DFT results

tetragonal KNiCrF<sub>6</sub> in P4<sub>2</sub>/mmc, no. 131 / DFT (PBE) / V/N 14 Å^3/atom
orthorhombic AgAl<sub>2</sub>I<sub>7</sub> in Fdd2, no. 43, no spin / DFT (PBE) / mass density 2.34 g/cm³ / cohesive energy E<sub>c</sub> 2.47 eV per atom
trigonal YAlTeO<sub>6</sub> in P312, no. 149 / PBEsol, quasi-harmonic to first order / average linear thermal expansion coefficient at room temperature (PBEsol) 5.1 10⁻⁶/K / mean linear CTE (300–1000 K, PBEsol) 6.5 10⁻⁶/K / GGA-PBEsol mean Grüneisen coefficient at room temperature 0.92 / α<sub>a</sub> at room temperature (PBEsol) 4.7 10⁻⁶/K / b-axis coefficient of thermal expansion α<sub>b</sub> at room temperature calculated with PBEsol 4.7 10⁻⁶/K / α<sub>c</sub> (300 K, PBEsol) 5.8 10⁻⁶/K
Ra2PbO4 in I4/mmm / DFT (r2SCAN) / E<sub>form</sub> -2.1 eV per atom
tetragonal Sr<sub>3</sub>La<sub>2</sub>Al<sub>2</sub>O<sub>9</sub> in I4/mmm, no. 139 / DFT (r2SCAN) / mass density 5.72 g/cm³ / ΔE vs. competing phases -2 meV/atom / cohesive energy E<sub>c</sub> 6.26 eV per atom
monoclinic Ac<sub>2</sub>NiH<sub>6</sub> in P2<sub>1</sub>/m, no. 11 / hybrid DFT (HSE06) / calculated bandgap energy 1.4 eV
KBaTa2O6 in Fm-3m / DFT (PBE) / mass density 7.80 g/cm³ / ΔE vs. competing phases -15 meV/atom / cohesive energy E<sub>c</sub> 6.57 eV per atom / N(E<sub>F</sub>) 0.18 per eV per atom
CePtSn in P63mc / DFT (r2SCAN) / net spin moment 0.0 μB/atom
SrSO3 in P21/m / DFT (PBE) / net spin moment 0.0 μB/atom
inverse spinel nickel manganite in Imma, no. 74 / r2SCAN+rVV10 / largest local moment 3.75 μB / magnetization 0.97 T / energetic preference for ferromagnetism over the lowest-lying alternative ordering -82 meV per magnetic atom; vs expt.: NiMn2O4 (phase not stated): saturation moment per atom = 0.25 μB (4.2 K, cation distribution parameter y = 0.93)
β-technetium trichloride / r2SCAN+rVV10 / V/N 21 Å^3/atom; vs expt.: volume = 21.35 Å³/atom (100 K, diffraction)
trigonal BaGaSiH in P3m1, no. 156 / hybrid DFT (HSE06) / calculated bandgap energy 1.0 eV
tetragonal CsYbBr<sub>3</sub> in P4/mbm, no. 127 / DFT (PBE) / calculated minimum direct energy gap 0.53 eV
Heusler Ni<sub>2</sub>ZrAl / DFT (PBEsol) / ω<sub>log</sub> 9.6 meV / London penetration depth λ<sub>L</sub> in the clean limit 61 nm / coherence length ξ of the defect-free superconductor 47 nm / relative spread of the superconducting gap Δ<sub>k</sub> across the Fermi surface 42 % / λ<sub>ep</sub>⟨(ħω)²⟩ 153 meV²
tetragonal zinc aluminum telluride in I-42m, no. 121 / hybrid DFT (HSE06) / calculated minimum direct energy gap 1.84 eV
tetragonal Ba<sub>4</sub>Bi<sub>2</sub>I in I-42d, no. 122 / DFT (r2SCAN) / E<sub>form</sub> -1.3 eV per atom